DFT results

Formula & Space group & System & Method & Result & experimental value \\
\hline
NaWO2N & I4cm & - & r2SCAN+rVV10 & volume 12 Å³ per atom & - \\
MgZr6CdAl2 & Cmmm & - & r2SCAN & formation enthalpy -0.3 eV per atom & - \\
NdTiNbO6 & P21/c & - & r2SCAN & formation enthalpy -3.4 eV per atom & - \\
Ca2ScSbO6 & R3 & - & HSE06 & computed band gap 6.0 eV & - \\
1T-TaSe2 & P-3m1 & - & optB86b-vdW & ρ 8.61 g/cm^3; energy relative to the most stable decomposition products 20 meV/atom; N(EF) 0.52 per eV per atom & density 8.569 g/cm³ (1T) \\
Hf6IrAl2 & P-62m & - & PBEsol, quasi-harmonic to first order & orientationally averaged linear TEC α at room temperature (GGA-PBEsol) 8.3 10⁻⁶/K; mean linear CTE (300–1000 K, PBEsol) 8.7 10⁻⁶/K; average Grüneisen parameter at room temperature (PBEsol) 1.52; thermal pressure coefficient αK_T at room temperature (PBEsol) 3.14 MPa/K & - \\
AcSiBr & P-3m1 & wavelength: 633, thickness: 10 & PBE, for the best-conducting or the mean polarisation & energy of the lowest-lying plasmon mode for the most conducting or the mean polarization 10.68 eV & - \\
D022 TaNi3 & I4/mmm & - & phonons alone in r2SCAN, at 300 K & electron MFP at room temperature from r²SCAN 14.5 nm & - \\
NbON (niobium oxynitride) & Pca2_1 & - & r2SCAN & ρ 6.49 g/cm^3; energy relative to the most stable decomposition products 48 meV/atom; cohesive energy per atom 6.61 eV per atom & - \\
NaCa(CN2)(N3) & P2/m & - & the Bethe-Salpeter equation (on r2SCAN's bands) & lowest singlet exciton binding energy from the Bethe–Salpeter equation 1.869 eV; energy of the first bright exciton relative to the lowest singlet exciton 1039 meV; first bright exciton's total oscillator strength 0.39 per nm³; first bright exciton's oscillator strength in its most strongly absorbed polarisation 1.2 per nm³; energy of the lowest singlet exciton relative to the lowest triplet 1068.8 meV & - \\
LuAgO2 & P6_3/mmc & temperature: 300 & Boltzmann equation in PET-MAD (on a structure that the potential relaxed and DFT didn't) & average lattice thermal conductivity at room temperature from the Boltzmann transport equation with a machine-learned potential 16.20 W/m·K; largest principal value of the lattice thermal conductivity tensor at room temperature (machine learning interatomic potential, phonon BTE) 16.60 W/m·K; phonon thermal conductivity κph in the direction where it is lowest, from the Boltzmann equation with an ML potential at room temperature 15.4 W/m·K; max-to-min anisotropy ratio of the phonon thermal conductivity at room temperature from BTE calculations with a machine-learned force field 1.07; mean lattice contribution to the thermal conductivity at room temperature with all elements monoisotopic (Boltzmann equation, machine-learnt potential) 16.30 W/m·K; average phonon broadening relative to mode frequency at room temperature from the BTE with a machine-learning force field 1.6 % & - \\
SrZn2 & P6/mmm & - & r2SCAN & formation enthalpy -0.3 eV per atom & - \\
Hf2TaN4 & C2/m & - & r2SCAN & volume 12 Å³ per atom & - \\
PbBr2 (lead dibromide) & I4_1/amd & temperature: 300 & PET-OMAD, anharmonic (SCPH), static frequency at 300 K (on a structure that the potential relaxed and DFT didn't) & static SCPH frequency of the lowest zone-center optical mode at room temperature using an MLIP 24 cm^-1 & - \\
tetragonal thallium indium diselenide & - & - & r2SCAN+rVV10 & ρ 7.11 g/cm^3; energy relative to the most stable decomposition products -41 meV/atom; cohesive energy per atom 3.27 eV per atom & density 7.18 g/cm³ (tetragonal, single crystal, 293 K) \\
Na2S2O7 (disodium disulfate) & P-1 & - & r2SCAN & magnetic moment 0.0 μB/atom & - \\
Ti2MoPt & Fm-3m & - & phonons alone in r2SCAN, at 300 K & electron mean free path at room temperature 20.8 nm & - \\
TaAl2Si & I4/mmm & - & r2SCAN & ρ 7.25 g/cm^3; energy relative to the most stable decomposition products 131 meV/atom; cohesive energy per atom 5.18 eV per atom; N(EF) 0.34 per eV per atom & - \\
Na2PtS2 & Cmc21 & - & r2SCAN+rVV10 & computed direct band gap 1.91 eV & - \\
NaBiTi2O6 (NBT) & P-1 & - & a learned potential, harmonic, on a structure that the potential relaxed and DFT didn't & frequency of the softest zone-centre optic mode with a machine-learning interatomic potential (negative when imaginary) -111 cm^-1; MLIP highest zone-center phonon frequency without the non-analytical correction 893 cm^-1; MLIP-predicted frequency of the softest cell-doubling mode (negative for an unstable mode) -82 cm^-1; imaginary soft-mode frequency from an ML potential (most negative value, 0 if none) -111 cm^-1; phonon ω_max (MLIP) 894 cm^-1 & - \\
Li2PdSb & F-43m & - & r2SCAN & magnetic moment 0.0 μB/atom & - \\
YAuSiH & P-3m1 & - & phonons alone in PBEsol, at 300 K & electron mean free path at room temperature 7.2 nm & - \\
ScBr3 (scandium tribromide) & R-3 & - & HSE06 & computed band gap 4.2 eV & optical gap 3.5 eV (p to d band edge, approximate, optical absorption) \\
MgBe13 & Fm-3c & - & r2SCAN, from the optical spectrum & plasma frequency ωp of the free electrons 3.64 eV & - \\
ordered Cs0.75Na0.25Ge & Cmcm & - & r2SCAN & formation enthalpy -0.3 eV per atom & - \\
Cs4Na3Ac7O14 & R-3m & - & r2SCAN, of the electrons alone, at long wavelengths & real part of the refractive index 1.907; birefringence 0.116 & - \\
β-tantalum oxynitride & - & - & DD-r2SCANH with spin-orbit coupling & excess of the smallest direct bandgap over the fundamental bandgap at the DD-r2SCANH level 0.22 eV & - \\
TlIrI6 & R-3m & - & HSE06 & computed direct band gap 0.99 eV & - \\
thallium indium disulfide-III & - & - & r2SCAN+rVV10 & electron effective mass m* 0.31 m_0 & - \\
AsI3 & P63/mmc & - & r2SCAN+D4 & volume 46 Å³ per atom & AsI3 (R-3): volume 40.19 Å³/atom (diffraction) \\
Li5MgSe & P4/mmm & - & r2SCAN & formation enthalpy -0.5 eV per atom & - \\
PtCdIn & P42/mmc & - & r2SCAN & formation enthalpy -0.5 eV per atom & - \\